Computed values

ilmenite-type NiMnO3, transition: Curie by HSE06 fit to orders, Monte Carlo -> Curie point from an HSE06 fit to magnetic orderings 234 K [measured: Curie temperature = 437 K]